Calculated properties

Cu2CdSiS2Se2 in C2, No. 5 was studied in PBEsol (remark: doubtful), where its average ε∞ equals 9.146 and its zero-frequency electronic refractive index (directional average) equals 3.024.
Rb2I3BrF2 in Cmcm (Amm2 order with 50% unlike pairs) was studied in PBEsol (remark: doubtful), where its average ε∞ equals 3.660 and its zero-frequency electronic refractive index (directional average) equals 1.913.
Within HLE16, YLuSc2O6 in P-3m1 is found to have an average ε∞ of 3.818, a zero-frequency electronic refractive index (directional average) of 1.954 and a birefringence Δn (ne − no) of 0.038.
cubic perovskite STO (-1.2% biaxial strain in the (111) plane) was studied in PBEsol, where its average ε∞ equals 6.287, its zero-frequency electronic refractive index (directional average) equals 2.507 and its birefringence Δn (ne − no) equals 0.012. In the lab, unstrained SrTiO3 (Pm-3m) shows a refractive index of 2.409 (single crystal, at 589 nm, Verneuil boule). In the lab, unstrained SrTiO3 (cubic perovskite, Pm-3m) shows an electronic permittivity of 5.1 (single crystal, ellipsometry). In the lab, unstrained SrTiO3 (phase not stated) shows a size of the birefringence of 0.001 (single crystal, 99% 18O-substituted, ferroelectric, approximate low-temperature maximum, zero field, rotating analyzer).
Sn2SiGeO8 in I-4m2 was studied in EV93, where its average ε∞ equals 3.902 and its zero-frequency electronic refractive index (directional average) equals 1.975.
Within PBEsol, In2SnBr4 in C2/m (remark: doubtful) is found to have an average ε∞ of 5.505 and a zero-frequency electronic refractive index (directional average) of 2.346.
IrYF6 in R-3, No. 148 was studied in PBEsol, where its average ε∞ equals 2.643, its zero-frequency electronic refractive index (directional average) equals 1.626 and its birefringence Δn (ne − no) equals 0.037.
Hf3ZrO8 in I-42m (+2% biaxial strain in the (001) plane) was studied in r2SCAN, where its average ε∞ equals 4.840, its zero-frequency electronic refractive index (directional average) equals 2.200 and its birefringence Δn (ne − no) equals -0.156.
Within N12, Al7PSb6 in I-4m2, No. 119 (remark: doubtful) is found to have an average ε∞ of 11.16 and a zero-frequency electronic refractive index (directional average) of 3.341.
Within AK13, BaSrScNbO6 in R3, No. 146 is found to have an average ε∞ of 4.586, a zero-frequency electronic refractive index (directional average) of 2.142 and a birefringence Δn (ne − no) of -0.007.
Within PBEsol, BeCdSeTe in P3m1 (remark: doubtful) is found to have an average ε∞ of 7.412 and a zero-frequency electronic refractive index (directional average) of 2.723.
Within AK13, C6H6N2OSe2 in P21 is found to have an average ε∞ of 3.294 and a zero-frequency electronic refractive index (directional average) of 1.815.